Within DFT-LDA, an atomically thin sheet of 3R-molybdenum disulfide (R3m, No. 160) (N = 2 layers) is found to have a computed band gap of 1.14 eV.
Within DFT (PBE), the (11-20) surface of trigonal ordered Ge0.25Si0.75 (P3m1, No. 156) (H-passivated thin film, t = 7.7 Å) is found to have a computed band gap of 1.73 eV.
In the lab, bulk Bi2Pd (C2/m) shows a band gap of 0 eV (a metal, no gap). Within r2SCAN meta-GGA, the (001) surface of α-Bi2Pd (thickness t = 22.4 Å) is found to have a computed band gap of 0.00 eV.
The (100) surface of orthorhombic In2AlP2As (Imm2, No. 44) (thickness t = 4.2 Å) was studied in DFT (PBE), where its computed band gap equals 1.91 eV.
In the lab, SrHfO3 (Pnma) shows a band gap of 6.1 eV (film, spectroscopic ellipsometry). The (100) surface of SrHfO3 (Pnma) (8.7 Å film) was studied in r2SCAN+D3(BJ)-ATM, where its computed band gap equals 4.13 eV.
rhombohedral PbSnSeTe (R3m, No. 160) was studied in DFT (PBE), where its computed band gap equals 0.26 eV.
Measurements on HInO2 (Pmn21) find an optical gap of 3.7 eV (at an unstated temperature, by diffuse reflectance, on a powder). The (100) surface of orthorhombic HInO2 (Pmn21, No. 31) (thickness t = 8.3 Å) was studied in PBE0@PBE, where its computed band gap equals 3.85 eV.
Within DFT (PBEsol), the (11-20) surface of rhombohedral ordered GaP0.5As0.25Sb0.25 (R3m, No. 160) (thickness t = 8.0 Å) is found to have a computed band gap of 0.88 eV.
monoclinic ordered W0.75Mo0.25STe0.5Se0.5 (Pm, No. 6) was studied in HSE06@PBE, where its computed band gap equals 1.13 eV.
As measured, Al0.2Ga0.8As (alloy, F-43m) has a band gap of 1.76 eV (film, low temperature, -400 mV bias, photocurrent onset). Ga4AlAs5 (I-4) was studied in HSE06@PBE, where its computed band gap equals 1.44 eV.
Experiment gives bulk Re (P63/mmc) a band gap of 0 eV (a metal, no gap). The (11-20) surface of hexagonal close-packed rhenium (thickness t = 9.6 Å) was studied in r2SCAN meta-GGA, where its computed band gap equals 0.00 eV.
Within r2SCAN+rVV10, the (010) surface of monoclinic Sc2GeHfO7 (Cm, No. 8) (thickness t = 8.8 Å) is found to have a computed band gap of 4.45 eV.
W2MoO9 (Cmmm) was studied in HSE06 hybrid DFT, where its computed band gap equals 1.23 eV.
orthorhombic In2AlAs2Sb (Imm2, No. 44) was studied in HSE06+D3(BJ), where its computed band gap equals 0.72 eV.
The (001) surface of wulfenite (lead molybdate) (thickness t = 12.0 Å) was studied in HSE06@PBE, where its computed band gap equals 3.84 eV.
Experimentally, bulk SiC (2H, P63mc) has a band gap of 3.2 eV. The (11-20) surface of 2H-SiC (P63mc) (12.3 Å film, hydrogen-capped) was studied in DFT (PBE), where its computed band gap equals 2.68 eV.